First-principles data

Li2Sc6Sb3Te6 (C2/m, #12) by r2SCAN => atomic volume 27.1 Å3/atom
La (C2/m, #12) by r2SCAN+rVV10 => atomic volume 37.1 Å3/atom; vs lab value: La (Fm-3m): volume = 37.03 Å³/atom (diffraction)
C14 Nb2Ni3Si by r2SCAN => atomic volume 12.9 Å3/atom
Cd3(SH)S2Cl (Pmn2_1, #31) by r2SCAN+rVV10 => atomic volume 23.6 Å3/atom
Sc5Zr2Ta3Os10 (C2/m) by r2SCAN => atomic volume 16.4 Å3/atom
Cd2ZnBeSe4 (Pmn2_1, #31) by r2SCAN => atomic volume 23.9 Å3/atom
TlIn7P8S32 (I-4, #82) by HSE06+D3 => atomic volume 23.1 Å3/atom
Ba3(AsO4)2 (R-3m) by r2SCAN => atomic volume 15.8 Å3/atom; vs lab value: volume = 15.63 Å³/atom (diffraction)
MgIn4ON4 (Pmn2_1, #31) by r2SCAN+rVV10 => atomic volume 14.8 Å3/atom
LiTh2N3 (Immm, #71) by PBEsol => atomic volume 14.1 Å3/atom
BaTe2O6 (Cmcm) by r2SCAN => atomic volume 14.7 Å3/atom
Cs2Cu2ThS4 (Pnnm, #58) by HSE06 => atomic volume 31.0 Å3/atom
Co2Pd3 (I4/mmm) by r2SCAN => atomic volume 13.5 Å3/atom
Zn32S31 (P-43m, #215) by r2SCAN => atomic volume 19.5 Å3/atom
Mg2ZnO3 (Cmcm, #63) by r2SCAN => atomic volume 9.4 Å3/atom
CuAlI4 (P-42c, #112) by HSE06 => atomic volume 39.0 Å3/atom
TiCr2B4 (Immm, #71) by r2SCAN => atomic volume 8.5 Å3/atom
CaY4AgAlBi (P4/mbm, #127) by r2SCAN => atomic volume 27.8 Å3/atom
YZrRe2Os2 (P3m1) by r2SCAN => atomic volume 17.6 Å3/atom
LiAlTe2 (Pna2_1, #33) by HSE06+D3 => atomic volume 28.1 Å3/atom
PaCo3B2 (P6/mmm, #191) by r2SCAN => atomic volume 10.8 Å3/atom
RbYPt4 (R-3m, #166) by r2SCAN => atomic volume 19.9 Å3/atom
SrHfF6 (Fm-3m, #225) by r2SCAN => atomic volume 21.6 Å3/atom; vs lab value: SrHfF6 (P21/c): volume = 15.94 Å³/atom (293 K, diffraction)
ordered In0.75Ga0.25N (I-42m, #121) by r2SCAN+rVV10 => atomic volume 14.3 Å3/atom
CuIn4SbF20 (P-1) by HSE06+D3 => atomic volume 14.6 Å3/atom
Hf2Ta4W2N9 (Amm2, #38) by r2SCAN => atomic volume 12.0 Å3/atom
Sc2Al4O9 (P-3c1, #165) by HSE06 => atomic volume 9.5 Å3/atom
Sc2Hf5Ti2N10 (Cmcm, #63) by r2SCAN => atomic volume 11.1 Å3/atom
Hf2NbMo2C4H (C2/m) by PBEsol => atomic volume 10.9 Å3/atom
MgNb35N18 (Cm) by r2SCAN => atomic volume 13.5 Å3/atom
La5Os2Si2Sb2O3Br (P4/nmm, #129) by r2SCAN+rVV10 => atomic volume 21.6 Å3/atom
Fe6SnSb (P-6m2, #187) by r2SCAN => atomic volume 14.2 Å3/atom